compound; symmetry; case; theory; remark; result; expt.
HgTlY2; Fm-3m, No. 225; -; DFT (r2SCAN); the magnetic order is undecided; magnetic moment per atom 0.15 Bohr magnetons per atom; -
Co2Ge2Mg; I4/mmm, No. 139; -; DFT (r2SCAN); -; theoretical bandgap 0.00 eV; -
Ga2SiTe; P-4m2; (112) surface, against: water; r2SCAN+rVV10; -; "ionization potential (semilocal DFT) 4.98 eV; CBM depth below vacuum (semi-local functional) 4.52 eV"; -
Ru16Si15Sn; Fm-3m, No. 225; -; DFT (r2SCAN); -; "rigidity modulus 105 GPa; Young's modulus (Y) 280 GPa"; -
AsHTi; P-6m2, No. 187; -; r2SCAN+rVV10; -; "crystallographic density D_x 5.92 g/cm³; formation energy with respect to competing phases -83 meV/atom; energy of cohesion 4.24 eV per atom; D(E_F) 0.03 per eV per atom"; -
Ag24S32Sb7V; Cm, No. 8; -; r2SCANh; -; magnetic moment per atom 0.00 Bohr magnetons per atom; -
wurtzite-stannite Cu2HgS4Si; -; neutral copper vacancy defect, Cu-rich chemical potentials; DFT (r2SCAN); -; defect formation enthalpy ΔH_f 0.50 eV; -
Hg3MgSe4; P-43m, No. 215; interstitial hydrogen atom; a hydrogen-like model (on r2SCAN+rVV10's band mass); a hydrogen-like estimate; "donor level below the CBM (HSE06) 0.00 eV; deepest defect transition level measured from the nearer of the VBM and CBM (HSE06) 0.00 eV"; -
W3Re; Fm-3m; (211) surface; DFT (r2SCAN); -; surface formation energy 3.50 J/m²; -
As2SrZn2; Pnma, No. 62; -; DFT (r2SCAN); -; E_f -0.79 eV per atom; -
BeNb36O96Sr5; Pm, No. 6; -; DFT (r2SCAN); -; magnetic moment per atom 0.00 Bohr magnetons per atom; -
Al2CeGa2; I4/mmm, No. 139; -; DFT (r2SCAN); -; mean atomic volume 19.8 A^3/atom; -
Tl2Hg3Te4; C2/c; -; r2SCAN+rVV10; -; mean atomic volume 32.2 A^3/atom; volume = 31.42 Å³/atom (293 K, diffraction)
Al8Fe4Hf; I4/mmm, No. 139; -; DFT (r2SCAN); -; "rigidity modulus 96 GPa; Young's modulus (Y) 231 GPa"; -
NiWO4 (nickel tungstate); Cmmm, No. 65; -; DFT (r2SCAN); -; "maximum local magnetic moment 1.57 μB; magnetization 0.00 T; E(lowest non-FM order) − E(FM) -43.1 meV per magnetic atom"; NiWO4 (P2/c): ordered moment = 2.25 μB (for Ni, by neutron diffraction, on a single crystal)
Mg2S4SeZn3; Imm2, No. 44; -; DFT (r2SCAN); -; incompressibility 68 GPa; -
Mg4NiSn; Immm, No. 71; -; DFT (r2SCAN); -; mean atomic volume 20.3 A^3/atom; -
Hg2I6Pb; C2/m, No. 12; -; hybrid DFT (HSE06); -; "theoretical minimum direct band gap 2.37 eV; theoretical E_g (with SOC) 2.05 eV"; -
Ga8Nb7PO32; Cm; (010) surface; DFT (r2SCAN); -; surface formation energy 1.07 J/m²; -
InTe8Zr4; R-3m, No. 166; -; DFT (r2SCAN); -; incompressibility 17 GPa; -
AgAs2Ce; P4/nmm, No. 129; -; r2SCAN+rVV10; -; mean atomic volume 21.3 A^3/atom; volume = 21.88 Å³/atom (diffraction)
kyanite (Al2O5Si); P-1, No. 2; interstitial carbon atom; r2SCAN, against HSE06's band edges; -; "defect donor level below the conduction band edge 4.52 eV; defect acceptor level above the valence band edge 5.20 eV; depth ΔE of the deepest defect level from the closer of E_c and E_v 3.18 eV"; -
rock salt titanium carbide; -; single nitrogen impurity atom; DFT (LDA); -; "solution energy of N on the C site -3.68 eV; solution energy of N on the C site at saturation -0.10 eV; N_C defect relaxation volume ΔV_rel -1.2 Å^3"; -
(1 0 3)-oriented BCoFe surface; Fmmm, No. 69; -; DFT (r2SCAN); -; surface formation energy 2.82 J/m²; -
Ru2Ge3; P-4c2; interstitial Br; DFT (r2SCAN); may include the filling of a band, with the framework broken; binding energy (BE) of one additional Br atom -5.64 eV; -
OsSb16Si16Te47; P1, No. 1; -; r2SCAN+rVV10; -; "rigidity modulus 14 GPa; Young's modulus (Y) 36 GPa"; -
Cu3BSe4; I-42m; -; r2SCAN+rVV10; -; "rigidity modulus 28 GPa; Young's modulus (Y) 77 GPa"; -
AgLa3Se7Sn; P63, No. 173; -; hybrid DFT (HSE06); -; theoretical bandgap 2.31 eV; -
Hf2NTl; P63/mmc, No. 194; -; DFT (r2SCAN); -; theoretical bandgap 0.00 eV; -
AlCe3; P63/mmc, No. 194; -; DFT (r2SCAN); -; mean atomic volume 26.4 A^3/atom; volume = 29.27 Å³/atom (diffraction)
C2NbTi; I41/amd, No. 141; -; r2SCAN, at 300 K with vibrations; -; r2SCAN volume at room temperature including vibrational effects 10.81 A^3/atom; -
(1 1 0)-oriented Ba4OSn2 surface; P21/m, No. 11; -; DFT (r2SCAN); on (110), next to Ba and Sn; "N2 dissociation barrier relative to the adsorbed molecule at the r2SCAN level 1.55 eV; r2SCAN E_act for surface dissociation of N2 (gas-phase initial state) 0.97 eV; dissociative chemisorption energy of N2 with fragments on neighbouring sites at the r²SCAN level 0.02 eV; r²SCAN transition state energy for dissociative chemisorption of N2 0.967 eV"; -